DFT results

Ba<sub>2</sub>EuSbO<sub>6</sub> (Fm-3m) was studied in GGA-PBE, where its lattice constant a equals 8.591 Å. Experiment gives Ba2EuSbO6 (Fm-3m) a = 8.489 Å.
Nb<sub>4</sub>AlC<sub>3</sub> MAX phase was studied in MS2, where its volume equals 12.9 Å³ per atom.
Within HSE, klockmannite CuSe (P63/mmc) is found to have a computed band gap of 0.00 eV.
Within HSEsol, chalcopyrite AgInSe2 (I-42d) is found to have a lattice constant a of 6.083 Å and a lattice constant c of 11.749 Å. In experiments on it, a = 6.102, c = 11.69 Å (chalcopyrite, 298 K).
Ba<sub>2</sub>ZnWO<sub>6</sub> (Fm-3m) was studied in r²SCAN, where its formation energy equals -2.71 eV per atom.
cubic perovskite TlMnCl3 (Pm-3m) was studied in r²SCAN, where its volume equals 25.1 Å³ per atom.
hexagonal CrH (P63/mmc) was studied in rVV10, where its formation energy equals 0.03 eV per atom. As measured, it has a formation enthalpy of -6 kJ/mol (298 to 423 K).
BeSO<sub>4</sub> (I-4) was studied in BEEF-vdW, where its lattice constant a equals 4.555 Å and its lattice constant c equals 6.998 Å. Measurements on it find a = 4.49, c = 6.9 Å (diffraction).
Bi<sub>2</sub>O<sub>2</sub>Se (I4/mmm) was studied in r2SCANh, where its electronic permittivity equals 10.3. Experiment gives Bi2O2Se (I4/mmm) an electronic permittivity of 13.3 (single crystal, in the basal plane, infrared reflectivity fit).
Within LAK, Cs<sub>2</sub>Ag<sub>2</sub>TiS<sub>4</sub> (P4<sub>2</sub>/mcm) is found to have a lattice constant a of 6.190 Å and a lattice constant c of 13.837 Å. As measured, Cs2Ag2TiS4 (P42/mcm) has a = 6.024, c = 13.566 Å (153 K, diffraction).
B2 ScRu was studied in rev-vdW-DF2, where its formation energy equals -0.55 eV per atom. When it is measured, the formation enthalpy is -89 kJ/mol, or -0.4612 eV/atom (powder, direct synthesis calorimetry).
Within r2SCAN0, BaNd<sub>2</sub>Ti<sub>3</sub>O<sub>10</sub> (P2<sub>1</sub>/m) (remark: it relaxed far from the starting structure; 4f levels left out) is found to have a computed band gap of 5.08 eV.
antiferroelectric KCN was studied in r²SCAN, where its bulk modulus equals 18 GPa. When KCN (cubic, Fm-3m) is measured, the bulk modulus is 14.3 GPa (single crystal, 298 K, derived from single-crystal elastic constants).
Within MS2, tetragonal KO2 (I4/mmm) is found to have a formation energy of -0.92 eV per atom. Experimentally, it has a formation enthalpy of -285 kJ/mol (CaC2 type).
zircon-type YAsO4 (I41/amd) was studied in r²SCAN, where its lattice constant a equals 7.070 Å and its lattice constant c equals 6.301 Å. When it is measured, a = 7.046, c = 6.289 Å (single crystal, single-crystal X-ray diffraction).
Within r2SCAN0, rock-salt MgS (Fm-3m) is found to have a computed least direct gap of 6.17 eV.
CeRhIn5 (P4/mmm) was studied in GGA-PBE, where its spin moment of Ce equals 0.70 μB. Experimentally, it has an ordered moment of 0.75 μB (for Ce).
ThO<sub>2</sub> (Fm-3m) was studied in BEEF-vdW, where its formation energy equals -3.92 eV per atom. Experimentally, it has a formation enthalpy of -1222 kJ/mol (298 K).
Within GGA-PBEsol, gillespite I (BaFeSi<sub>4</sub>O<sub>10</sub>) is found to have a formation energy of -2.66 eV per atom.
gamma-CuI was studied in r2SCANh, where its computed least direct gap equals 2.45 eV. In experiments on CuI (F-43m), the band gap is 2.94 eV (300 K, direct).
spinel NiCr<sub>2</sub>O<sub>4</sub> (Fd-3m) was studied in r²SCAN, where its cohesive energy equals 5.32 eV per atom.
body-centered cubic Nb was studied in r2SCAN+D3, where its isotropic shear modulus equals 25.3 GPa, its isotropic Young's modulus equals 72.4 GPa, its isotropic Poisson's ratio equals 0.433, its elastic constant C11 equals 262 GPa, its elastic constant C12 equals 141 GPa and its elastic constant C13 equals 141 GPa. Measurements on it find a shear modulus of 38 GPa (annealed), a Young's modulus of 103 GPa, a Poisson's ratio of 0.38, a C11 of 246.5 GPa (bcc) and a C12 of 132 GPa (single crystal, 298 K).
β-NbPt<sub>3</sub> was studied in RPBE, where its volume equals 16.2 Å³ per atom. Experimentally, it has a volume of 15.35 Å³/atom (diffraction).
magnetite (Fe3O4) (Fd-3m) was studied in GGA-PBE, where its net magnetic moment equals 0.57 μB per atom. In the lab, Fe3O4 (Fd-3m) shows a saturation moment per atom of 0.6 μB (spinel).